DFT results

Compound & Symmetry & System & Theory & Remark & Result & expt. \\
\hline
BiSbSeTe$_2$ & Imm2 & - & PBEsol & - & heat of formation -0.06 eV atom⁻¹ & - \\
TaFeBa$_2$O$_6$ & P4/mmm & - & LDA & - & magnetization M 0.36 Bohr magnetons per atom & - \\
AlNaK$_2$As$_2$ & Ibam & - & PBE & - & Hill-averaged shear modulus G$_H$ 14.41 GPa; polycrystalline Young's modulus (Hill) 35.40 GPa; Hill-averaged Poisson ratio 0.228; polycrystalline longitudinal elastic wave velocity v$_l$ 3.856 km/s; polycrystalline transverse sound velocity 2.288 km/s & - \\
GeTiN$_2$ & R$\bar{3}$m & - & PBE & - & unit-cell edge length a 3.056 Å; c 16.48 Å; density ρ 5.550 g/cc; mean nearest-neighbor separation 2.176 Å & - \\
Ga$_2$Li & P6/mmm & - & PBE & - & wavenumber of the lowest-lying optical phonon at the Brillouin zone centre (negative if imaginary) 81.57 1/cm & - \\
ordered Al$_{0.5}$Ga$_{0.5}$N & P4/mmm & +1% strain applied along the [110] axis & PBEsol & - & mean transverse normal strain -0.297 % & - \\
In$_8$Cu$_2$AuAg & P422 & - & PBEsol & - & heat of formation -0.07 eV atom⁻¹ & - \\
Hg$_3$Au & P6$_3$/mmc & - & LDA & doubtful & near-Fermi-level density of states (DOS, window half-width ≈ 0.2 eV) 0.341 states/eV per atom & - \\
CuSn$_3$O$_4$ & P4mm & -2.4% equibiaxial strain in (100), other strain components zero & PBE+D3(BJ) & - & magnetization M 0.10 Bohr magnetons per atom & - \\
Al$_{10}$Ni$_3$Rh$_2$ & P4/mmm & (001) biaxial strain, ε = +3% & r2SCAN & - & theoretical band-gap energy 0.00 eV & - \\
ordered Hf$_{0.25}$Zr$_{0.25}$Ti$_{0.5}$N & Cmmm & (001) biaxial strain, ε = +4.5% & PBEsol & - & near-Fermi-level density of states (DOS, window half-width ≈ 0.2 eV) 0.462 states/eV per atom & - \\
SrHg2 & P6/mmm & - & PET-MAD-S 1.6 (machine-learned potential) & - & bulk elastic modulus 32 GPa & - \\
3R-AlCuO$_2$ & - & - & PBE & - & wavenumber of the lowest-lying optical phonon at the Brillouin zone centre (negative if imaginary) 149.6 1/cm; orientationally averaged electronic relative permittivity ε$_r$,∞ 5.511; polarization-averaged long-wavelength refractive index 2.348; linear birefringence (e-ray index minus o-ray index) -0.308 & electronic permittivity = 5.1 (single crystal, in the basal plane, fit to refractive-index dispersion from interference fringes) \\
FeInO$_3$ & P6$_3$/mmc & applied [0001]–[11$\bar{2}$0] shear of +3.6% & LDA & - & near-Fermi-level density of states (DOS, window half-width ≈ 0.2 eV) 0.655 states/eV per atom; electron spin polarization in an energy window around E$_F$ -83.85 %; maximum local spin moment 2.198 μB; strain energy 4.088 meV per atom; shear stress component 3.346 GPa & - \\
VTiNb$_2$O$_8$ & Cm & - & PBEsol & - & near-Fermi-level density of states (DOS, window half-width ≈ 0.4 eV) 0.398 states/eV per atom; electron spin polarization in an energy window around E$_F$ 61.95 %; maximum local spin moment 1.244 μB & - \\
ordered CdTe$_{0.75}$Se$_{0.25}$ & P$\bar{4}$3m & +3% equibiaxial strain in (111), other strain components zero & Stillinger-Weber (force field) & - & wavenumber of the lowest-lying optical phonon at the Brillouin zone centre (negative if imaginary) 75.17 1/cm & - \\
ordered SnS$_{0.5}$Te$_{0.5}$ & Cm & -2% strain applied along the [100] axis & PBE & doubtful & strain energy 2.886 meV per atom; uniaxial stress (tension positive) -0.006 GPa & - \\
AlGaNP & Pmm2 & (001) biaxial strain, ε = +1% & PBE & - & theoretical band-gap energy 0.00 eV & - \\
theophrastite (H$_2$NiO$_2$) & - & external pressure of 0.5 GPa & r²SCAN+rVV10 & - & unit-cell edge length a 3.110 Å; c 4.408 Å; density ρ 4.170 g/cc; mean nearest-neighbor separation 1.186 Å; shortest Ni–X distance (X in the first shell) 2.059 Å; longest Ni–X distance (X = first-shell neighbor) 2.059 Å & H2NiO2 (beta, layered brucite type, P-3m1) at ambient pressure: a = 3.12 Å; H2NiO2 (β, P-3m1) at ambient pressure: density = 3.946 g/cm³ \\
ZnSiPAs & R3m & - & PBE+SOC & - & electronic DOS g(E$_F$) 0.255 states/eV per atom; average band velocity magnitude at E$_F$ 4.464 10⁵ m/s & - \\
SnTe & Cmcm & -1.5% axial strain along [100] at fixed cross-section & rev-vdW-DF2 & - & mean nearest-neighbor separation 2.950 Å; shortest Te–X distance (X in the first shell) 2.950 Å; longest Te–X distance (X = first-shell neighbor) 3.185 Å & - \\
TiO2 & P3121 & on the lattice of GeO2 & r²SCAN+D3(BJ)-ATM & - & orientationally averaged electronic relative permittivity ε$_r$,∞ 4.271; polarization-averaged long-wavelength refractive index 2.067; linear birefringence (e-ray index minus o-ray index) 0.092 & unstrained TiO2 (P42/mnm): electronic permittivity = 6.34 (average over crystal directions); unstrained TiO2 (phase not stated): refractive index = 2.9 (at 488 nm, 298 K), size of the birefringence = 0.287 (single crystal) \\
AgLuS$_2$ & I4$_1$/amd & (100) biaxial strain, ε = -0.8% & r2SCAN & - & conduction-band effective mass 0.29 m_0 & - \\
MoB$_2$ & P6/mmm & in the unit cell of VB$_2$ & PET-MAD-S 1.6 (machine-learned potential) & - & stiffness matrix element C44 259.3 GPa; Hill-averaged Poisson ratio 0.307; polycrystalline longitudinal elastic wave velocity v$_l$ 9.284 km/s; polycrystalline transverse sound velocity 4.901 km/s; Debye temperature derived from elastic moduli 825.4 K & unstrained MoB2 (phase not stated): Debye temperature = 534 K (calorimetric, low temperature, acoustic modes only convention, low-temperature heat capacity) \\